First-principles data

* Ti2HfS6 (#162), -1.5% (0001) biaxial strain, out-of-plane dimension fixed: DFT-LDA calculated energy gap 0.00 eV
* galena (lead(II) sulfide): GW (G₀W₀@PBE) calculated energy gap 0.59 eV [experimental value: band gap 0.41 eV (powder, diffuse reflectance)]
* MoWPbSrO8 (#82), with the lattice vectors of BaSrWMoO8: mBJ calculated energy gap 4.11 eV
* monocalcium aluminate (#11), uniaxially strained by +2.4% along [100], zero transverse strain: B1WC calculated energy gap 6.57 eV
* Ba2CuAgC (P4/mmm): HSE06 hybrid DFT calculated energy gap 0.00 eV
* GaYO2S (#99): DFT-LDA calculated energy gap 1.66 eV
* ScRbO2 (#194): GW (G₀W₀@r2SCAN) calculated energy gap 5.57 eV
* Al3PAsSb (#21), uniaxially strained by -3% along [010], zero transverse strain: HSE06 hybrid DFT calculated energy gap 1.53 eV
* Ti3Sb (#221): HISS calculated energy gap 0.00 eV [experimental value: Ti3Sb (phase not stated): band gap 0 eV (a metal, no gap)]
* CdSbO2I (#11): r2SCAN0 calculated energy gap 3.35 eV
* ordered GaP0.75Sb0.25 (#160): GGA-PBEsol calculated energy gap 0.00 eV
* Mo2WNbSi8 (#123): HSE06 hybrid DFT calculated energy gap 0.00 eV